DFT results

Compound; Space group; Case; Theory; Remark; Result; expt.
orthorhombic W3MoS8; No. 25; neutral Vac_{S} (site 1 of 4), 24-site supercell; rev-vdW-DF2; -; "calculated largest eigenvalue gap in the neighborhood of the Fermi level 0.402 eV; calculated electronic gap between occupied and empty levels 0.402 eV"; Mo0.25W0.75S2 (alloy, P63/mmc): band gap 2.27 eV (1 layer, 300 K, scanning tunnelling spectroscopy)
tungsten disulphide (WS2); -; sheet; HSE06@PBE; -; "calculated largest eigenvalue gap in the neighborhood of the Fermi level 2.437 eV; calculated electronic gap between occupied and empty levels 2.437 eV"; -
LiC; Immm; Na substituting for Li, 1 in 16; DFT-PBE; -; "calculated largest eigenvalue gap in the neighborhood of the Fermi level 3.486 eV; calculated electronic gap between occupied and empty levels 3.486 eV"; -
rock-salt rubidium hydride; -; -; DFT (LDA); -; "calculated largest eigenvalue gap in the neighborhood of the Fermi level 2.412 eV; calculated electronic gap between occupied and empty levels 2.412 eV"; optical gap 4.91 eV (at an unstated temperature, by optical transmission)
rhombohedral InAlPAs; No. 160; Si_{In}, on 1 of 7 sublattice sites; DFT (LDA); -; "calculated largest eigenvalue gap in the neighborhood of the Fermi level 0.965 eV; calculated electronic gap between occupied and empty levels 0.000 eV"; -
hexagonal LaCl3; P63/m; neutral La vacancy, 24-atom cell; r²SCANh; -; "calculated largest eigenvalue gap in the neighborhood of the Fermi level 4.626 eV; calculated electronic gap between occupied and empty levels 0.356 eV; net spin magnetic moment per cell 3 μ_B; largest atomic spin magnetic moment 0.410 μ_B"; undoped LaCl3 (P63/m): optical gap 6.53 eV (10 K, luminescence excitation spectrum)
YScGaN3; P3m1; neutral Y-on-Ga antisite, 24-atom cell; DFT-PBE; -; "calculated largest eigenvalue gap in the neighborhood of the Fermi level 0.509 eV; calculated electronic gap between occupied and empty levels 0.509 eV"; -
In3Al2N5; R3m; Pb substituting for In (site 2 of 3), 1 in 12; PBE0; -; "calculated largest eigenvalue gap in the neighborhood of the Fermi level 0.723 eV; calculated electronic gap between occupied and empty levels 0.000 eV"; Al0.40In0.60N (alloy, P63mc): optical gap 2.3 eV (film, 298 K, apparent gap, high residual carrier concentration, optical transmittance)
hexagonal ScAl2N3; No. 186; neutral Vac_{N} (next to 4 Al), 48-site supercell; HSE06+D3(BJ); -; "calculated largest eigenvalue gap in the neighborhood of the Fermi level 2.364 eV; calculated electronic gap between occupied and empty levels 0.202 eV; net spin magnetic moment per cell 1 μ_B; largest atomic spin magnetic moment 0.024 μ_B"; -
zinc-blende aluminum arsenide; No. 216; Be_{Al}, on 1 of 27 sublattice sites; WC; -; "calculated largest eigenvalue gap in the neighborhood of the Fermi level 1.346 eV; calculated electronic gap between occupied and empty levels 0.000 eV"; undoped AlAs (F-43m): band gap 2.2 eV (298 K)
Sn2GeSeTe2; P3m1; -; DFT-PBEsol; -; "calculated largest eigenvalue gap in the neighborhood of the Fermi level 0.208 eV; calculated electronic gap between occupied and empty levels 0.208 eV"; -
calcite-type indium orthoborate; -; -; r²SCAN+rVV10; -; "calculated largest eigenvalue gap in the neighborhood of the Fermi level 3.567 eV; calculated electronic gap between occupied and empty levels 3.567 eV"; band gap 5.3 eV (calcite type, powder)
monoclinic Mg2Zn3O5; No. 8; -; DFT (r2SCAN); -; "calculated largest eigenvalue gap in the neighborhood of the Fermi level 1.860 eV; calculated electronic gap between occupied and empty levels 1.860 eV"; Zn0.6Mg0.4O (alloy, wurtzite, P63mc): optical gap 4.35 eV (film, 298 K, approximate, excitonic absorption edge, barrier layers, optical transmittance)
wurtzite zinc(II) sulfide; No. 186; Se_{S}, on 1 of 18 sublattice sites; HSE06@PBE; -; "calculated largest eigenvalue gap in the neighborhood of the Fermi level 3.219 eV; calculated electronic gap between occupied and empty levels 3.219 eV"; undoped ZnS (2H, P63mc): band gap 3.91 eV (2 K, gap at Gamma)
trigonal Cd2STe; No. 156; at a (0001) biaxial strain of -0.75%, indices referred to the ordered structure's axes; r²SCAN0; -; "calculated largest eigenvalue gap in the neighborhood of the Fermi level 1.909 eV; calculated electronic gap between occupied and empty levels 1.909 eV"; -
monoclinic MgCd5S3Se3; No. 6; neutral Se_{i}, 24-site supercell; HSE06@PBE; -; "calculated largest eigenvalue gap in the neighborhood of the Fermi level 1.488 eV; calculated electronic gap between occupied and empty levels 1.488 eV"; -
SnGe3Si8; P3m1; neutral Ge-on-Si antisite (site 3 of 8), 36-atom cell; DFT (r2SCAN); -; "calculated largest eigenvalue gap in the neighborhood of the Fermi level 0.334 eV; calculated electronic gap between occupied and empty levels 0.334 eV"; -
B1 cesium bromide; -; -; r²SCAN+D4; -; "calculated largest eigenvalue gap in the neighborhood of the Fermi level 5.014 eV; calculated electronic gap between occupied and empty levels 5.014 eV"; CsBr (CsCl type, Pm-3m): band gap 7.3 eV (mostly low-temperature values)
beta-silicon nitride; -; C_{N} (site 1 of 2), C doping level: 3.12%; PBE0@PBE; doubtful; calculated largest eigenvalue gap in the neighborhood of the Fermi level 3.103 eV; undoped Si3N4 (Fd-3m): band gap 5.05 eV
rhombohedral Li2TaNbO6; No. 146; -; PW91; -; "calculated largest eigenvalue gap in the neighborhood of the Fermi level 3.533 eV; calculated electronic gap between occupied and empty levels 3.533 eV"; -
Ge2SSe; -; sheet; PBE0@PBE; -; "calculated largest eigenvalue gap in the neighborhood of the Fermi level 2.152 eV; calculated electronic gap between occupied and empty levels 2.152 eV"; -
AgCd2CCl; Pm; -; vdW-DF2; -; "calculated largest eigenvalue gap in the neighborhood of the Fermi level 1.057 eV; calculated electronic gap between occupied and empty levels 1.057 eV"; -
Mg2ZnO3; P-3m1; S substituting for O (next to 6 Mg), 1 in 27; PBEsol0; -; "calculated largest eigenvalue gap in the neighborhood of the Fermi level 4.620 eV; calculated electronic gap between occupied and empty levels 4.620 eV"; -
wurtzite-derived magnesium germanium nitride; -; -; DFT-PBE; -; "calculated largest eigenvalue gap in the neighborhood of the Fermi level 2.849 eV; calculated electronic gap between occupied and empty levels 2.849 eV"; MgGeN2 (Pna21): band gap 4.28 eV (film, optical transmittance)